SrLa$_5$Ni$_2$N$_6$ in P4/mmm, No. 123
functional: r²SCAN
density: 6.57 g/cm3
energy relative to competing phases: 5 meV/atom
atomization energy per atom: 5.49 eV per atom
D(E$_F$): 0.20 per eV per atom

BiIrO$_3$ in Pn$\bar{3}$, No. 201
functional: r²SCAN+rVV10
theoretical band-gap energy: 0.0 eV

La$_3$NiO$_4$ in R$\bar{3}$m, No. 166
functional: r²SCAN
E$_{form}$: -3.1 eV per atom

(111) double perovskite Ba$_2$ZnUO$_6$ surface
functional: r²SCAN
VBM depth below vacuum: 4.7 eV

Ti$_3$Si in P4$_2$/n, No. 86
functional: r²SCAN
density: 4.35 g/cm3
atomization energy per atom: 5.21 eV per atom
D(E$_F$): 0.693 per eV per atom

scheelite scandium vanadate
functional: DD-r²SCANH
theoretical band-gap energy: 4.4 eV
experimental value: ScVO4 (I41/amd): optical gap = 3.49 eV (77 K, lowest band of the luminescence excitation spectrum)

indium antimonate in I4$_1$md, No. 109, no spin
functional: r²SCAN
E$_{form}$: -1.7 eV per atom

Zr$_2$OSe$_3$ in P4/nmm, No. 129
functional: r²SCAN+rVV10
E$_{form}$: -2.0 eV per atom